Q: What does r2SCANh give for CdI2-type tin diselenide?
A: The atomic volume is 27.7 Å3/atom.
As measured, SnSe2 (P-3m1) has a volume of 25.73 Å³/atom (diffraction).

Task: estimate the rVV10 result for RbPb2Cl5 (space group P21/c).
Answer: ΔH_f -1.61 eV per atom